{"formula": "orthorhombic intermetallic FeCo", "sg": "Pmma", "xc": "PET-OMat-S (machine-learned potential)", "V/N [Å³/atom]": 10.1, "experimental value": "FeCo (Pm-3m): volume = 11.66 Å³/atom (diffraction)"}
{"formula": "monoclinic Mo2ReSe6 (molybdenum rhenium selenide)", "sg": "Cm", "xc": "r2SCAN+D3(BJ)", "V/N [Å³/atom]": 20.4}
{"formula": "monoclinic Ba2ThCu2S5 (barium thorium copper sulfide)", "sg": "C2/m", "xc": "HSE", "V/N [Å³/atom]": 24.1, "experimental value": "volume = 23.49 Å³/atom (100 K, diffraction)"}
{"formula": "Mo3VTeSSe6", "sg": "Pm", "xc": "LDA", "V/N [Å³/atom]": 19.8}
{"formula": "monoclinic HfVSe4 (hafnium vanadium selenide)", "sg": "P21/m", "xc": "r2SCAN+D3(BJ)", "V/N [Å³/atom]": 22.8}
{"formula": "tetragonal CaSnS2 (calcium tin sulfide)", "sg": "P4/mmm", "xc": "vdW-DF2", "V/N [Å³/atom]": 26.0}
{"formula": "CsCaI3", "sg": "R-3c", "xc": "r²SCAN", "V/N [Å³/atom]": 46.5}
{"formula": "monoclinic Ta4Pt4Si3Ge", "sg": "Cm", "xc": "MACE-MPA-0 (machine-learned potential)", "V/N [Å³/atom]": 16.0}
{"formula": "cubic intermetallic HgTl", "sg": "Pm-3m", "xc": "GGA-PBEsol", "V/N [Å³/atom]": 26.3, "experimental value": "volume = 25.64 Å³/atom (diffraction)"}
{"formula": "rhombohedral Cd2AlIn3O8 (cadmium aluminum indium oxide)", "sg": "R-3m", "xc": "SCAN+rVV10", "V/N [Å³/atom]": 12.9}
{"formula": "monoclinic La5NO2Se4", "sg": "C2/m", "xc": "r²SCAN", "V/N [Å³/atom]": 23.9}
{"formula": "tetragonal intermetallic PdAg8", "sg": "I4/mmm", "xc": "r²SCAN", "V/N [Å³/atom]": 17.0}
{"formula": "monoclinic RbKOsO2F4", "sg": "Cm", "xc": "GGA-PBEsol", "remark": "doubtful: two programs disagree under PBEsol", "V/N [Å³/atom]": 15.2}
{"formula": "cubic intermetallic ZrIrCoZn", "sg": "F-43m", "xc": "MACE-MPA-0 (machine-learned potential)", "V/N [Å³/atom]": 15.1}
{"formula": "monoclinic intermetallic V4W5", "sg": "C2/m", "xc": "MACE-MPA-0 (machine-learned potential)", "V/N [Å³/atom]": 15.0}
{"formula": "tetragonal Zn4SeSTe2", "sg": "I-4", "xc": "PET-MAD-S 1.6+D3(BJ) (machine-learned potential)", "V/N [Å³/atom]": 24.1}
{"formula": "MgHfZnCd", "sg": "Pmmm", "xc": "PET-OMat-S (machine-learned potential)", "V/N [Å³/atom]": 19.6}
{"formula": "rhombohedral Ta2NbIn2Se6 (tantalum niobium indium selenide)", "sg": "R32", "xc": "GGA-PBEsol", "V/N [Å³/atom]": 22.9}
{"formula": "tetragonal intermetallic VW8", "sg": "I4/mmm", "xc": "PET-OMat-S (machine-learned potential)", "V/N [Å³/atom]": 15.9}
{"formula": "monoclinic CSi7", "sg": "C2/m", "xc": "GGA-PBEsol", "V/N [Å³/atom]": 18.5}
{"formula": "monoclinic intermetallic Pt3Cu4", "sg": "C2/m", "xc": "r²SCAN", "V/N [Å³/atom]": 13.2}
{"formula": "tetragonal intermetallic Nb8Ni", "sg": "I4/mmm", "xc": "PET-OMat-S (machine-learned potential)", "V/N [Å³/atom]": 17.5}
{"formula": "WRh8", "sg": "I4/mmm", "xc": "HSE", "V/N [Å³/atom]": 13.7}
{"formula": "monoclinic Mo2AsP2", "sg": "Cm", "xc": "GGA-PBEsol", "V/N [Å³/atom]": 16.0}